Calculated properties

* AlGaHgTeS₂Se (No. 1): HSE calculated band gap 2.01 eV
* half-Heusler PdTiGe, -0.75% (110) biaxial strain: PET-OMat-S (machine-learned potential) (remark: without LO-TO splitting) highest zone-center phonon frequency 249 cm-1
* GaCuC₄PN₃ (No. 160): GGA-PBEsol (remark: doubtful) hole mass (harmonic mean over directions) 2.984 m_e
* Na2LiAgBe4Sb4 (C2/m): GGA-PBEsol bulk modulus 40 GPa
* dilithium peroxide (No. 136), uniaxial [100] strain of -0.8%: AM05 volume 10.0 Å³/atom; vs expt.: unstrained LiO (P63/mmc): volume 8.37 Å³/atom (diffraction)
* CaCo2SiGa (I4mm), on the lattice of CaCo2SiSb: GGA-PBEsol lowest optical phonon at the zone centre (negative if imaginary) 146.5 cm⁻¹
* BaAl2SnO6 (R-3): vdW-DF2 formation energy -2.85 eV/atom
* cesium thallium indium oxide Cs₂TlInO₄ (No. 10): TASK calculated band gap 2.22 eV